DFT results

| formula | space group | system | method | remark | calculated electronic band gap [eV] | lab value |
|---|---|---|---|---|---|---|
| KCu2VSe4 | Ama2 | - | r2SCAN+rVV10 | - | 0.98 | - |
| sulvanite-type Cu3NbTe4 | P-43m | - | HSE | - | 1.65 | - |
| CsBi4Se7 | C2/m | - | HSE | - | 1.40 | - |
| Li2CdSn | Fm-3m | - | r2SCAN+rVV10 | - | 0.00 | - |
| CaNiGe2O6 | C2/c | - | HSE | - | 4.41 | - |
| tricopper arsenide | Pm-3m | - | HSE | - | 0.00 | - |
| bismoclite (bismuth oxychloride) | - | - | HSE | - | 3.58 | band gap 3.46 eV (matlockite (PbFCl type), single crystal, indirect) |
| KPrPdO3 | C2/m | - | GW (G0W0 from r2SCAN) | 4f levels left out | 2.36 | - |
| Ag2ZnSnSeS3 | Cm | - | r2SCANh | - | 1.13 | - |
| Al7CrRu8O32 | P-1 | - | HSE | - | 0.87 | - |
| MgV47N24 | Cm | - | GGA-PBEsol | - | 0.00 | - |
| Zr27Ti9BN35 | Cm | no spin | r²SCAN | - | 0.00 | - |
| HfGe15Te8Se8 | P1 | - | r²SCAN | - | 0.69 | - |
| Zn2Si2AsP3 | C2 | - | HSE06 with spin-orbit coupling | - | 1.87 | - |
| CaPrCrO4 | Cmc21 | - | r2SCAN+U | 4f levels left out | 3.00 | - |
| Sc5As4Se | Immm | - | r2SCAN+rVV10 | - | 0.00 | - |
| KSmTe2 | R-3m | - | r2SCAN+rVV10 | 4f levels left out | 1.50 | - |
| silicon diselenide | P21/c | - | HSE | - | 2.91 | SiSe2 (phase not stated): band gap 2.4 eV |
| MgCu5 | F-43m | - | r²SCAN | - | 0.00 | - |
| matlockite-type strontium fluorochloride | - | - | G0W0 with spin-orbit coupling | - | 9.20 | - |
| Ta6OsPt | Pm-3 | - | r²SCAN | - | 0.00 | - |
| Cu2GeSe2S | Cmc21 | - | r2SCAN+rVV10 | - | 0.33 | - |
| rock-salt MgS | Fm-3m | - | GW (G0W0 from r2SCAN) | - | 4.76 | - |
| SnNb2O6 | C2/c | - | HSEsol | - | 2.49 | optical gap 2.33 eV (roughly, with about 2.45 eV in most powders from a flux, at an unstated temperature, by diffuse reflectance) |